Simulation summary

Formula & Symmetry & System & Theory & Remark & Result & observed \\
\hline
Bi$_{2}$Te$_{3}$ & P$\bar{3}$m1 & - & r2SCAN+rVV10 & - & frequency-pressure slope of the highest phonon mode 2.9 cm-1/GPa; mode Grüneisen parameter γ of the highest optical phonon 0.60; lowest Grüneisen parameter among modes from 50 cm-1 upward 0.5; K 28 GPa & Bi2Te3 (R-3m): bulk modulus 28.1 GPa (powder, equation-of-state fit below 3.2 GPa) \\
MnScGaS4 & Pnma & at 300 K & r2SCAN meta-GGA & - & frequency at 50% cumulative lattice thermal conductivity 43 cm⁻¹; frequency at 90% cumulative lattice thermal conductivity 123 cm⁻¹ & - \\
InGaAs2 & I-42d & - & HSE06 + spin-orbit coupling & - & n$_{i}$ at 600 K 2.3e+15 cm^-3; n$_{i}$ at 900 K 6.6e+16 cm^-3 & - \\
Ba$_{3}$LaInS$_{6}$ & R$\bar{3}$c & temp. 300 K & r2SCAN+rVV10 & - & κ$_{L}$ along a in a single 100 nm grain 1.1 W/(m K); grain-interior phonon thermal conductivity parallel to b at 100 nm grain size 1.1 W/(m K); lattice contribution to the thermal conductivity along c within one grain of size 100 nm 1.7 W/(m K) & - \\
Ag$_{2}$S & Cmcm & - & r2SCAN + spin-orbit coupling & - & n$_{i}$ at 900 K 1.5e+16 cm^-3 & - \\
SrMo$_{6}$S$_{8}$ & R$\bar{3}$ & - & r2SCAN meta-GGA & - & frequency-pressure slope of the highest phonon mode 4.4 cm-1/GPa; mode Grüneisen parameter γ of the highest optical phonon 0.60; K 60 GPa & - \\
SnGe$_{3}$Te$_{4}$ & Pmn2$_{1}$ & - & r2SCAN + spin-orbit coupling & The undoped crystal's own electrons and holes change the coefficient by 10 μV/K or more up to 10¹⁸ per cm³ at 600 K and up to 10¹⁹ at 900 K, and the second set's often at heavier doping and lower temperature too. Those values hang on the gap, and on giving electrons and holes the same relaxation time. r2SCAN usually makes a gap too narrow. HSE06 gives these bands a gap of 0.64 eV & n$_{i}$ at 300 K 9.4e+14 cm^-3; n$_{i}$ at 600 K 5.3e+17 cm^-3; n$_{i}$ at 900 K 6.8e+18 cm^-3 & - \\
KHf$_{2}$(AsO$_{4}$)$_{3}$ & R$\bar{3}$c & - & r2SCAN meta-GGA & has imaginary modes; without LO-TO splitting & highest optical phonon frequency at Γ 1019 cm⁻¹ & - \\
Zn$_{2}$GeSiAs$_{4}$ & I$\bar{4}$ & temp. 300 K & r2SCAN meta-GGA & - & κ$_{L}$ along a 20 W/(m K); b-direction phonon thermal conductivity k$_{ph}$ 20 W/(m K); lattice part of the thermal conductivity along c 19 W/(m K) & - \\
SrLa2Se4 & Fd-3m & at 300 K & r2SCAN+rVV10 & - & cubic anharmonic force as a percentage of the harmonic force at classical thermal displacements 21; percentage share of four-phonon interactions in the scattering of heat-conducting phonons 10; coherences' conductivity κ$_{C}$ as a percentage of total lattice thermal conductivity 10 & - \\
BaSi(PO$_{4}$)$_{2}$ & C2/m & p-type transport & r2SCAN + spin-orbit coupling & - & thermoelectric power at 300 K and a carrier density of 1e+18 cm⁻³ 683 uV/K; thermoelectric power at 300 K and a carrier density of 1e+19 cm⁻³ 485 uV/K; thermoelectric power at 300 K and a carrier density of 1e+20 cm⁻³ 291 uV/K; thermoelectric power at 300 K and a carrier density of 1e+21 cm⁻³ 111 uV/K & - \\
La$_{2}$SiO$_{5}$ & C2/c & electrons in the conduction band & HSE06 + spin-orbit coupling & - & thermoelectric power at 900 K and a carrier density of 1e+18 cm⁻³ -628 uV/K; thermoelectric power at 900 K and a carrier density of 1e+19 cm⁻³ -431 uV/K; thermoelectric power at 900 K and a carrier density of 1e+20 cm⁻³ -244 uV/K; thermoelectric power at 900 K and a carrier density of 1e+21 cm⁻³ -99 uV/K & - \\
LaSbO4 & P21/c & electrons & r2SCAN + spin-orbit coupling & - & largest ratio of power factor to scattering time at 300 K 3.0 ×10¹⁰ W/(m K² s); largest ratio of power factor to scattering time at 600 K 8.0 ×10¹⁰ W/(m K² s); largest ratio of power factor to scattering time at 900 K 13 ×10¹⁰ W/(m K² s) & - \\
CuAl$_{2}$AsSe$_{2}$ & I$\bar{4}$m2 & - & r2SCAN meta-GGA & - & average linear thermal expansion coefficient at 100 K 3.1 ppm/°C; average linear thermal expansion coefficient at 200 K 6.2 ppm/°C; average linear thermal expansion coefficient at 300 K 7.2 ppm/°C; average linear thermal expansion coefficient at 400 K 7.7 ppm/°C; average linear thermal expansion coefficient at 500 K 7.9 ppm/°C; average linear thermal expansion coefficient at 700 K 8.1 ppm/°C & - \\
SrMnSbF & P4/nmm & - & r2SCAN meta-GGA & - & frequency-pressure slope of the highest phonon mode 7.6 cm-1/GPa; mode Grüneisen parameter γ of the highest optical phonon 1.43; lowest Grüneisen parameter among modes from 50 cm-1 upward 0.5; K 49 GPa & - \\
CaAl$_{2}$SiO$_{6}$ & Cc & electrons in the conduction band & r2SCAN + spin-orbit coupling & - & thermoelectric power at 600 K and a carrier density of 1e+18 cm⁻³ -480 uV/K; thermoelectric power at 600 K and a carrier density of 1e+19 cm⁻³ -285 uV/K; thermoelectric power at 600 K and a carrier density of 1e+20 cm⁻³ -115 uV/K & - \\